Calculated properties

| Crystal | Space group | Case | Method | Remark | Result | experimental value |
|---|---|---|---|---|---|---|
| Al4AsN3 | Cm | - | r²SCAN | - | density 3.592 g/cm³; mean distance to the nearest neighbour 1.969 Å; lattice constant a 12.17 Å; lattice constant b 3.327 Å; lattice constant c 5.755 Å; β of the conventional cell 116.8 ° | - |
| rock salt AgCl | Fm$\bar{3}$m, #225 | (111)-plane biaxial strain: -3% | PBEsol | without LO-TO splitting | highest zone-center phonon 142 cm⁻¹ | unstrained AgCl (Fm-3m): highest zone-centre phonon 119 cm⁻¹ (25 K, far-infrared reflection) |
| Ca$_{2}$Cr$_{2}$O$_{5}$ | Pbam, #55 | (001)-plane biaxial strain: -1% | r²SCAN | not the ground state | longest distance from O to its first shell of neighbours 1.976 Å; strain normal to the (001) plane 0.733 % | - |
| ordered Mg$_{0.75}$Hg$_{0.25}$F$_{2}$ | Pmmm, #47 | - | PBE | - | formation energy -2.93 eV per atom | - |
| CoSbS | P2$_{1}$3, #198 | (001)-plane biaxial strain: -0.8% | MACE-MPA-0+D3(BJ) (machine-learned potential) | without LO-TO splitting | highest zone-center phonon 338 cm⁻¹ | - |
| Sb2Se2Te | R-3m | +2% biaxial strain in the (0001) plane | PBE+D3(BJ) | - | volume 28.3 Å³ per atom | unstrained Sb2Se2Te (R3m): volume 28.79 Å³/atom (diffraction) |
| CuInSe$_{2}$ | P$\bar{4}$m2, #115 | (001)-plane biaxial strain: +2% | HSE06 | doubtful: the pseudopotential, basis or grid may have caused an error | calculated band gap 0.00 eV | unstrained CuInSe2 (chalcopyrite, I-42d): band gap 0.98 eV |
| La$_{2}$Si$_{2}$O$_{7}$ | Fd$\bar{3}$m, #227 | -2.4% axial strain along [001] at fixed cross-section | r2SCAN+rVV10 | - | energy relative to the unstrained cell 6.867 meV/atom; uniaxial stress, positive in tension -8.282 GPa | - |
| ferroelectric LiTaO$_{3}$ | - | (0001)-plane biaxial strain: +1.2% | PBE | doubtful | electron effective mass 1.00 electron masses | - |
| Ni$_{2}$CuAl$_{2}$ | P3m1, #156 | - | MACE-MPA-0 (machine-learned potential) | - | bulk modulus 124 GPa | - |
| Sc$_{2}$PI$_{3}$ | P4/mmm, #123 | - | MACE-MPA-0 (machine-learned potential) | - | elastic constant C44 16.09 GPa; Poisson's ratio (Hill average) 0.243; longitudinal speed of sound in a polycrystal 3.993 km/s; transverse speed of sound in a polycrystal 2.326 km/s; elastic Debye temperature 246.0 K | - |
| MgV$_{2}$O$_{6}$ | C2/m, #12 | - | PBE | - | volume 13.7 Å³ per atom | volume 11.28 Å³/atom (diffraction) |